Fe2Pt2Al [C2/m]; EAM (force field); softest optical mode frequency at q = 0 (negative if unstable): 93.12 1/cm
GaAl2BSb4 [Pm]; HSE06; softest optical mode frequency at q = 0 (negative if unstable): 60.96 1/cm
CsZn4BiAs2 [P4/mmm]; LDA; softest optical mode frequency at q = 0 (negative if unstable): -48.81 1/cm
Ga3VO7 [R3m], +2% biaxial strain in the (11-20) plane; r2SCAN; softest optical mode frequency at q = 0 (negative if unstable): 45.31 1/cm; ε∞ (isotropic average): 3.911; polarization-averaged long-wavelength refractive index: 1.978
AgTeO3 [P21/m]; r2SCAN; softest optical mode frequency at q = 0 (negative if unstable): 16.11 1/cm
wurtzite BN, +1.12% shear deformation between [1-100] and [11-20]; PBEsol; softest optical mode frequency at q = 0 (negative if unstable): 468.0 1/cm; ε∞ (isotropic average): 4.646; polarization-averaged long-wavelength refractive index: 2.155 [experimental value: unstrained BN (F-43m): electronic permittivity = 4.46; unstrained BN (cubic (zincblende), F-43m): refractive index = 2.117 (at 589 nm, 300 K)]
YScCdAg [F-43m]; PET-OMat-S (machine-learned potential); softest optical mode frequency at q = 0 (negative if unstable): 68.12 1/cm
AlAsGeSe [P3m1], cell parameters taken from AlAsSiSe; HSE06+D3; softest optical mode frequency at q = 0 (negative if unstable): 63.12 1/cm
Ag2MnSiS3Se [Cm]; PBEsol; softest optical mode frequency at q = 0 (negative if unstable): 37.05 1/cm
SrMgCu2Ag2 [P-3m1], on the lattice of SrMgCu2Zn2; PBEsol; softest optical mode frequency at q = 0 (negative if unstable): 55.52 1/cm
Cd2MgSe3 [Imm2]; r2SCAN; softest optical mode frequency at q = 0 (negative if unstable): 44.21 1/cm; isotropic average of the lattice thermal conductivity tensor at room temperature: 5.836 W/mK; mean phonon thermal conductivity κph at room temperature, excluding phonon-isotope scattering: 5.969 W/mK
rutile TiO2; LDA; softest optical mode frequency at q = 0 (negative if unstable): 94.95 1/cm